DFT results

1T-titanium disulfide; r2SCAN-L; calculated bandgap: 0.18 eV; vs experiment: optical gap = 0.7 eV (C6, 298 K, Ti1+xS2, x near 0)
orthorhombic neodymium orthoferrite; vdW-DF-cx; enthalpy of formation: -2.51 eV atom⁻¹; vs experiment: formation enthalpy = -1360 kJ/mol (compiled experimental thermochemistry)
L12 FeNi3 (Pm-3m, #221); RPBE; incompressibility: 177 GPa
trigonal In3 Pd2 (P-3m1, #164); r2SCAN; atomisation energy per atom: 3.63 eV atom⁻¹
L12 Cu3Au (Pm-3m); LDA; enthalpy of formation: -0.04 eV atom⁻¹; vs experiment: formation enthalpy = -26.8 kJ/mol, or -0.0694 eV/atom (L12)
Heusler Mn2VAl; r2SCANh; magnetization M: 1.08 μ_B/atom; vs experiment: saturation moment per atom = 0.455 μB (L2_1)
GdPdBi (F-43m); r2SCAN+D3; spin contribution to the Gd magnetic moment: 7.07 Bohr magnetons
cubic double perovskite barium magnesium tungstate; revPBE; total (electronic + ionic) dielectric constant: 27.5; vs experiment: static permittivity = 19 (complex perovskite, at microwave frequency)